DFT results

crystal, symmetry, system, method, remark, result, measured
Ru₄WTa₅, No. 123, "(110) face, 9.0 Å film", MACE-MPA-0 (machine-learned potential), -, surface energy 2.14 J/m², -
TiHf₂Si₂, No. 127, "(101) face, 11.3 Å film", hybrid DFT (HSE06), -, density of states within about 0.2 eV of the Fermi level 0.558 states/eV per atom, -
NiMg₇O₈, No. 123, "magnesium-site copper (site 3 of 4), 1 in 28", DFT (r2SCAN), doubtful, substitution energy 4.86 eV, -
MoSTe, No. 59, "sheet, 1 layer", rVV10, -, cleavage energy 0.43 J/m², -
TiZr₂C₃, No. 139, "neutral zirconium monovacancy, 30-atom cell", DFT-PBEsol, -, density of states within about 0.4 eV of the Fermi level 0.280 states/eV per atom, -
Ga₂AuAg₃Ti₂, No. 99, -, hybrid DFT (HSE06), -, density of states within about 0.4 eV of the Fermi level 0.406 states/eV per atom; spin polarisation near the Fermi level 4.30 %; largest spin moment on one atom 1.052 μB; energy of mixing from TiAu2Ga and TiAg2Ga in the P4/mmm structure -9.470 meV/atom, -
Ca3RuO6, R-3, "F substituting for O (site 2 of 2), 1 in 24", r2SCAN0, -, net spin moment of the cell 9 μB, -
VSn2S5Se, Cm, "sheet, 1 layer", MGGAC, doubtful, ionization potential 6.71 eV, -
Ir₃Ru, No. 139, "iridium-site iron (site 2 of 2), 1 in 24", rVV10, doubtful, net spin moment of the cell 1.978 μB, -
BiAlTe3, P21/m, "(010) surface, 16.6 Å film", MS0, -, calculated smallest direct gap 1.091 eV, -
zinc-blende HgSe, F-43m, "Si substituting for Hg, 1 in 16", DFT (r2SCAN), -, calculated gap between filled and empty levels 0.000 eV, -
Ge₄Sn₅SiC₆, No. 8, -, DFT-PBEsol, -, calculated band gap 0.00 eV, -
PdIn, P213, "(001) surface, 10.4 Å film", DFT-PBEsol, -, surface energy 1.06 J/m², -
Cu₂MgSiSe₄, No. 31, "silicon-site rhenium, 1 in 4", MS-B86bl, doubtful: it includes the strain energy of another functional's geometry, substitution energy 3.27 eV, -
CdAl4P4Se, R3m, "neutral Al vacancy (site 4 of 4), 40-atom cell", rev-vdW-DF2, -, net spin moment of the cell 1 μB; largest spin moment on one atom 0.109 μB, -
Al₆Cu₃Sr₂, -, "(10-10) film, about 13 Å thick (on the ordered crystal's own axes)", hybrid DFT (HSE06), -, density of states within about 0.2 eV of the Fermi level 0.266 states/eV per atom, -
InAl₃Mg₂Te₈, No. 6, -, MGGAC, -, calculated band gap 2.10 eV, -
TaHfSi₂C₄, No. 156, -, DFT (r2SCAN), -, density of states within about 0.2 eV of the Fermi level 0.359 states/eV per atom, -
Al₃Ga₅PAs₇, No. 1, "arsenic-site selenium (site 6 of 7), 1 in 14", r2SCAN+rVV10, doubtful, substitution energy 0.63 eV, -
Hg2Zn3Se4Te, R3m, "(010) surface, 6.3 Å film", HSE03, -, ionization potential 5.85 eV, -
Ag₄PdSr, No. 187, "palladium-site zinc, 1 in 6", hybrid DFT (HSE06), doubtful, density of states within about 0.4 eV of the Fermi level 0.302 states/eV per atom, -
Sb₃Se₄, No. 166, -, DFT (r2SCAN), -, density of states within about 0.4 eV of the Fermi level 0.394 states/eV per atom, -
Fe3CoNi3, R3m, "(11-20) surface, 4.9 Å film", DFT (r2SCAN), -, surface energy 2.34 J/m², -
Al₂In₃P₅, No. 8, -, vdW-DF3-opt1, -, calculated band gap 1.35 eV, "Al2In3P5 (alloy, P63mc): band gap 2.23 eV (nanostructure, 300 K, photoluminescence)"
Y8Si5As, I-4, "neutral Si vacancy (site 2 of 2), 28-atom cell, from the pure elements", DFT (r2SCAN), -, defect formation energy 2.83 eV, -
Cs₄Ag₂PBi, No. 38, "neutral cesium self-interstitial, 32-atom cell", hybrid DFT (HSE06), -, calculated widest gap near the Fermi level 1.483 eV; calculated gap between filled and empty levels 0.000 eV, -
CuPt₄Ni₄, No. 139, -, EAM (force field), -, elastic constant C44 80.05 GPa; highest zone-centre vibration of the computed cell 250.3 cm⁻¹; energy of mixing from Ni8Cu and Pt8Cu in the I4/mmm structure -135.5 meV/atom; Poisson's ratio (Hill average) 0.376; longitudinal speed of sound in a polycrystal 4.139 km/s; transverse speed of sound in a polycrystal 1.847 km/s, -
MoV₂HfO₁₀, No. 31, -, DFT (r2SCAN), -, calculated widest gap near the Fermi level 2.398 eV; calculated gap between filled and empty levels 2.398 eV, -
MnPbBr₄, No. 10, "sheet, 1 layer", r2SCAN+D3(BJ), -, electron affinity 3.60 eV, -
Al₂ZnLa₄, No. 166, -, DFT-PBEsol, -, bulk modulus 42 GPa, -
stannite Cu2HgGeS4, I-42m, "Mn substituting for Cu, 1 in 8", r2SCAN+rVV10, -, substitution energy -0.24 eV, -
Hf₂Se₃, No. 11, -, PET-MAD-S 1.6 (machine-learned potential), -, lowest optical phonon at the zone centre (negative if imaginary) 63.56 cm⁻¹, -